Simulation summary

TaV2Rh in P42/mmc; r²SCAN; absorption of a small sphere in water (400 to 700 nm) 10 μm²/μm³; absorption of a small sphere in water (700 to 1350 nm) 2.6 μm²/μm³
AsS in P212121; r2SCAN+rVV10; energy of formation -0.04 eV/atom; vs experimental value: As4S4 (P21/c): formation enthalpy = -138.1 kJ/mol (298.15 K, derived from fluorine bomb calorimetry)
Fe-Ni-Rh-Cu compound FeNiRhCu in F4̄3m; r2SCAN + spin-orbit coupling; spin magnetisation 1.07 T
Mg-Zr compound Mg₂Zr in C2/m; r²SCAN; field gradient Vzz (Zr) -6.31 ×10²¹ V/m²; field gradient's asymmetry (Zr) 0.51; quadrupole coupling size (Zr) 26.9 MHz; highest NQR line (Zr) 7.71 MHz
TlMnCl3 in Pnma; r2SCAN+U+rVV10 shifted to the HSE06 gap; refractive index at 589 nm (along a) 2.05; refractive index at 589 nm (along b) 2.07; refractive index at 589 nm (along c) 2.05; vs experimental value: TlMnCl3 (G0, cubic perovskite, Pm-3m): refractive index = 1.9459 (at 577 nm, 337 K)
Mg6AuSn2 in Immm, 119Sn Mössbauer spectrum; r²SCAN; isomer shift against CaSnO3 or SnO2 (Sn) 1.90 mm/s; quadrupole splitting (Sn) 0.54 mm/s; field gradient Vzz (Sn) -5.95 ×10²¹ V/m²; field gradient's asymmetry (Sn) 0.75
Gd₄CoAt₅ in P1̄; r2SCAN+rVV10; mean Bader charge (Gd) 1.38 e; mean Bader charge (Co) -2.15 e; mean Bader charge (At) -0.68 e
C₁₂H₁₁CuIN₃O in P1̄; r2SCAN+rVV10; volume 10.7 Å³/atom
Rb-Zn-Sn compound Rb₂ZnSn in Cmcm; r²SCAN; electrons per atom (filled shells, Sn 5p) 4.0; band centre from the valence band top (filled shells, Sn 5p) -1.14 eV
barium silver telluride Ba₄AgTe₃ in Pmmm; r2SCAN+rVV10; states at the Fermi level per eV per atom of its element (Ag 4d) 0.026; states at the Fermi level per eV per atom of its element (Ba 5d) 1.04; states at the Fermi level per eV per atom of its element (Te 5s) 0.014; states at the Fermi level per eV per atom of its element (Te 5p) 0.057
calcium platinum tin silicide CaPt₂SnSi in P4/nmm; r²SCAN; unscreened plasma energy of free electrons 5.06 eV; least unscreened plasma energy over polarisations 3.42 eV; lowest plasmon 14.57 eV; plasmonic quality −ε1/ε2 at 633 nm 0.66; sunlight absorbed by an opaque piece 36 %; daylight through a 10 nm film 33 %
Sr-Rh-Bi compound SrRh₄Bi₁₂ in Im3̄; r2SCAN+rVV10; energy of formation -0.29 eV/atom
yttrium scandium aluminum oxide Y₂ScAlO₆ in P2₁/c; r²SCAN; energy of formation -3.73 eV/atom
Ti-Co-Ga compound Ti₅Co₄Ga in P4/mmm; r²SCAN; mean Bader charge (Ti) 1.25 e; mean Bader charge (Co) -1.29 e; mean Bader charge (Ga) -1.09 e
Au3NbSe4 in P-43m; HSE06; computed least direct gap 1.82 eV; computed band gap with spin-orbit coupling 1.32 eV; computed least direct gap with spin-orbit coupling 1.61 eV
Mg-Zr-Sn compound Mg₆ZrSn in Amm2; r²SCAN; net moment 0.00 μB/atom